Simulation summary

compound  symmetry  case  experimental value  method  remark  result
Al2In2P3Sb  #160  +2% biaxial strain in the (11-20) plane  -  HSE06 hybrid DFT  -  unit-cell parameter a 4.194 angstrom; c lattice constant 41.39 angstrom; mass density 4.002 g cm⁻³; mean nearest-neighbour (NN) spacing 2.485 angstrom; minimum distance from P to its nearest neighbors 2.388 angstrom; longest center-to-vertex distance in the P coordination polyhedron 2.584 angstrom
gadolinium fluorosulfide  #129  -  a = 3.834, c = 6.852 Å (single crystal, 293 K, single-crystal X-ray diffraction), density 6.85 g/cm³ (tetragonal PbFCl type, X-ray density)  GGA-PBEsol  -  unit-cell parameter a 3.791 angstrom; c lattice constant 6.809 angstrom; mass density 7.070 g cm⁻³; mean nearest-neighbour (NN) spacing 2.575 angstrom
AlMg2Ca3  #123  -  -  r2SCAN meta-GGA  -  unit-cell parameter a 3.822 angstrom; c lattice constant 12.00 angstrom; mass density 1.854 g cm⁻³; mean nearest-neighbour (NN) spacing 3.336 angstrom; average nearest-neighbor distance around Mg (CN = 14) 3.624 angstrom
Li2ClI  I-42d  -1.5% biaxial strain in the (001) plane  -  r2SCAN meta-GGA  -  unit-cell parameter a 5.852 angstrom; c lattice constant 12.09 angstrom; mass density 2.828 g cm⁻³; mean nearest-neighbour (NN) spacing 2.484 angstrom; minimum distance from Li to its nearest neighbors 2.393 angstrom; longest center-to-vertex distance in the Li coordination polyhedron 2.393 angstrom
VInCaF6  #149  -  -  HSE06 hybrid DFT  -  unit-cell parameter a 5.726 angstrom; mass density 3.202 g cm⁻³; mean nearest-neighbour (NN) spacing 2.082 angstrom; minimum distance from Ca to its nearest neighbors 2.268 angstrom; longest center-to-vertex distance in the Ca coordination polyhedron 2.268 angstrom
Hg2Cd2SeTe3  #25  -  -  r2SCAN meta-GGA  -  unit-cell parameter a 4.580 angstrom; b-axis length 9.158 angstrom; c lattice constant 6.433 angstrom; mass density 6.694 g cm⁻³; mean nearest-neighbour (NN) spacing 2.761 angstrom
AlNaSe2  #15  -0.8% biaxial strain in the (001) plane  -  HSE06 hybrid DFT  -  unit-cell parameter a 8.692 angstrom; b-axis length 9.279 angstrom; c lattice constant 6.237 angstrom; mass density 3.408 g cm⁻³; mean nearest-neighbour (NN) spacing 2.537 angstrom; minimum distance from Al to its nearest neighbors 2.398 angstrom
Fe4Mo  #87  -  -  r2SCAN meta-GGA  doubtful  unit-cell parameter a 6.494 angstrom; c lattice constant 2.930 angstrom; mass density 8.581 g cm⁻³; mean nearest-neighbour (NN) spacing 2.502 angstrom
Ca2O2Cl3  #12  -3% uniaxial strain along [100]  -  r2SCAN meta-GGA  -  unit-cell parameter a 12.03 angstrom; b-axis length 4.069 angstrom; mass density 2.415 g cm⁻³; mean nearest-neighbour (NN) spacing 2.235 angstrom
Hf4Au4InGa3  P-43m  at 2 GPa  -  HSE06 hybrid DFT  -  unit-cell parameter a 6.256 angstrom; mass density 12.38 g cm⁻³; mean nearest-neighbour (NN) spacing 2.694 angstrom; minimum distance from Ga to its nearest neighbors 2.694 angstrom; longest center-to-vertex distance in the Ga coordination polyhedron 2.694 angstrom; volume change -1.461 %
NiRh3Mg4  #166  -  -  r2SCAN meta-GGA  -  unit-cell parameter a 4.343 angstrom; c lattice constant 21.28 angstrom; mass density 6.660 g cm⁻³; mean nearest-neighbour (NN) spacing 2.637 angstrom
SnSi6C  P-42m  -  -  r2SCAN meta-GGA  -  unit-cell parameter a 5.341 angstrom; c lattice constant 5.236 angstrom; mass density 3.327 g cm⁻³; mean nearest-neighbour (NN) spacing 2.167 angstrom; minimum distance from Sn to its nearest neighbors 2.492 angstrom; longest center-to-vertex distance in the Sn coordination polyhedron 2.492 angstrom
FrCs3Br4  Cmmm  -0.75% biaxial strain in the (010) plane  -  r2SCAN meta-GGA  -  unit-cell parameter a 10.32 angstrom; b-axis length 14.74 angstrom; c lattice constant 5.163 angstrom; mass density 3.978 g cm⁻³; mean nearest-neighbour (NN) spacing 3.643 angstrom; minimum distance from Fr to its nearest neighbors 3.682 angstrom
BeCdSi2As4  I-4  -0.75% uniaxial strain along [001]  -  HSE06 hybrid DFT  -  unit-cell parameter a 5.604 angstrom; c lattice constant 10.84 angstrom; mass density 4.654 g cm⁻³; mean nearest-neighbour (NN) spacing 2.355 angstrom; minimum distance from Si to its nearest neighbors 2.353 angstrom; longest center-to-vertex distance in the Si coordination polyhedron 2.384 angstrom
RbBrF2  #194  +2% biaxial strain in the (0001) plane  -  HSE06 hybrid DFT  -  unit-cell parameter a 4.684 angstrom; c lattice constant 12.01 angstrom; mass density 2.961 g cm⁻³; mean nearest-neighbour (NN) spacing 2.194 angstrom; minimum distance from Br to its nearest neighbors 1.958 angstrom; longest center-to-vertex distance in the Br coordination polyhedron 1.958 angstrom
VMo2CrO6  R3  -  -  r2SCAN meta-GGA  -  unit-cell parameter a 4.643 angstrom; c lattice constant 15.71 angstrom; mass density 6.637 g cm⁻³; mean nearest-neighbour (NN) spacing 1.981 angstrom; minimum distance from Cr to its nearest neighbors 1.970 angstrom; longest center-to-vertex distance in the Cr coordination polyhedron 2.044 angstrom
Ge2N2O  Imm2  +1.6% biaxial strain in the (001) plane  -  r2SCAN meta-GGA  -  unit-cell parameter a 3.119 angstrom; b-axis length 9.378 angstrom; c lattice constant 4.809 angstrom; mass density 4.468 g cm⁻³; mean nearest-neighbour (NN) spacing 1.796 angstrom; minimum distance from Ge to its nearest neighbors 1.766 angstrom
Mo2CrLi3O6  #12  -  -  GGA-PBEsol  not the ground state  unit-cell parameter a 4.813 angstrom; b-axis length 8.554 angstrom; c lattice constant 5.342 angstrom; mass density 5.696 g cm⁻³; mean nearest-neighbour (NN) spacing 1.995 angstrom; β (conventional cell) 107.0 deg
Al6RhNi3Nb2  #107  -  -  r2SCAN meta-GGA  -  unit-cell parameter a 4.089 angstrom; c lattice constant 19.57 angstrom; mass density 6.361 g cm⁻³; mean nearest-neighbour (NN) spacing 2.552 angstrom; minimum distance from Ni to its nearest neighbors 2.471 angstrom; longest center-to-vertex distance in the Ni coordination polyhedron 2.532 angstrom
CuBa2O3  #71  -0.5% uniaxial strain along [001]  -  r2SCAN meta-GGA  -  unit-cell parameter a 3.808 angstrom; b-axis length 4.122 angstrom; c lattice constant 12.99 angstrom; mass density 6.292 g cm⁻³; mean nearest-neighbour (NN) spacing 2.192 angstrom; minimum distance from Cu to its nearest neighbors 1.909 angstrom
Sn2Te3  R-3m  -  -  r2SCAN+rVV10  -  unit-cell parameter a 4.226 angstrom; c lattice constant 30.79 angstrom; mass density 6.488 g cm⁻³; mean nearest-neighbour (NN) spacing 2.990 angstrom
SbSO  #139  -2% uniaxial strain along [110]  -  r2SCAN meta-GGA  -  unit-cell parameter a 3.791 angstrom; c lattice constant 14.43 angstrom; mass density 5.439 g cm⁻³; mean nearest-neighbour (NN) spacing 2.195 angstrom; minimum distance from O to its nearest neighbors 2.266 angstrom; longest center-to-vertex distance in the O coordination polyhedron 2.266 angstrom
ilmenite-type VCuO3  #148  -  -  HSE06 hybrid DFT  -  unit-cell parameter a 4.934 angstrom; c lattice constant 14.52 angstrom; mass density 5.288 g cm⁻³; mean nearest-neighbour (NN) spacing 1.798 angstrom; average nearest-neighbor distance around Cu (CN = 6) 2.209 angstrom
PdSiS3  #12  -1.5% uniaxial strain along [010]  -  r2SCAN+rVV10  -  unit-cell parameter a 14.03 angstrom; b-axis length 3.352 angstrom; c lattice constant 9.155 angstrom; mass density 3.719 g cm⁻³; mean nearest-neighbour (NN) spacing 2.177 angstrom; minimum distance from Si to its nearest neighbors 2.136 angstrom